With r2SCAN+rVV10, we obtain for Zn5SeS4 (No. 160) a bulk modulus of 78 GPa.
With r2SCAN, we obtain for Ba3Si6O9N4 (P3) a bulk modulus of 93 GPa.
Calculations on Pd20Hg3P6 (No. 225) with r2SCAN yield a bulk modulus of 164 GPa.
With LDA, we obtain for CaRhBi2 (No. 129) a bulk modulus of 59 GPa.
With r2SCAN, we obtain for La2AgIn8 (No. 123) a bulk modulus of 56 GPa.
Measurements on LaGaO3 (Pnma) find a bulk modulus of 172 GPa (isothermal equation of state from diffraction to 2.2 GPa). Calculations on orthorhombic LaGaO3 (No. 62) with r2SCAN+rVV10 yield a bulk modulus of 185 GPa.
With r2SCAN+rVV10, we obtain for Tl2HfSe3 (No. 11) a bulk modulus of 35 GPa.
With r2SCAN, we obtain for CdZn3O4 (No. 156) a bulk modulus of 134 GPa.
With r2SCAN+rVV10, we obtain for Ge3As2Te6 (No. 166) a bulk modulus of 41 GPa.
With PBEsol, we obtain for Y3Au (No. 62) a bulk modulus of 54 GPa.
With r2SCAN, we obtain for HfNb3Al2C2 (No. 194) a bulk modulus of 177 GPa.
Calculations on PrMgSi2 (I41/amd) with r2SCAN yield a bulk modulus of 77 GPa.
Calculations on ZnAsS3 (No. 12) with r2SCAN+rVV10 yield a bulk modulus of 36 GPa.
Calculations on SrAgHf7O16 (No. 1) with r2SCAN yield a bulk modulus of 161 GPa.
Calculations on Ti6CN3 (No. 11) with r2SCAN yield a bulk modulus of 214 GPa.
Calculations on Na3Zn2O4 (No. 58) with r2SCAN+rVV10 yield a bulk modulus of 72 GPa.
With r2SCAN, we obtain for MnSnTeO6 (P321) a bulk modulus of 153 GPa.
With r2SCAN, we obtain for Co2AsTe2 (P63/mmc) a bulk modulus of 31 GPa.
With r2SCAN, we obtain for HoPdSn (P-62m) a bulk modulus of 106 GPa.
With r2SCAN+rVV10, we obtain for Sm2Cu2Cd (No. 127) a bulk modulus of 73 GPa.
With r2SCAN+rVV10, we obtain for Ti3Nb2Ge3 (No. 193) a bulk modulus of 152 GPa.
With r2SCAN, we obtain for CuGa2AsS2 (No. 119) a bulk modulus of 80 GPa.
Calculations on PtPbBi (No. 10) with r2SCAN yield a bulk modulus of 75 GPa.
Calculations on NiCoCr4S8 (No. 216) with r2SCAN yield a bulk modulus of 91 GPa.
Calculations on YFe4Ge2 (No. 58) with r2SCAN+rVV10 yield a bulk modulus of 124 GPa.
With r2SCAN, we obtain for CaNi2Zn3 (P6/mmm) a bulk modulus of 98 GPa.
With r2SCAN, we obtain for Mn3Ga9Si (No. 194) (no spin) a bulk modulus of 118 GPa.
Calculations on TaNb4Se2S2 (No. 12) with r2SCAN+rVV10 yield a bulk modulus of 138 GPa.
Experimentally, Li (bcc, Im-3m) has a bulk modulus of 12 GPa. Calculations on Li (Fm-3m) with r2SCAN yield a bulk modulus of 13 GPa.
Calculations on Mg2IrGe2 (No. 12) with r2SCAN yield a bulk modulus of 92 GPa.
Calculations on Pr2CuGa3 (No. 191) with r2SCAN yield a bulk modulus of 75 GPa.
Calculations on PdV2O6 (No. 2) with r2SCAN+U yield a bulk modulus of 84 GPa.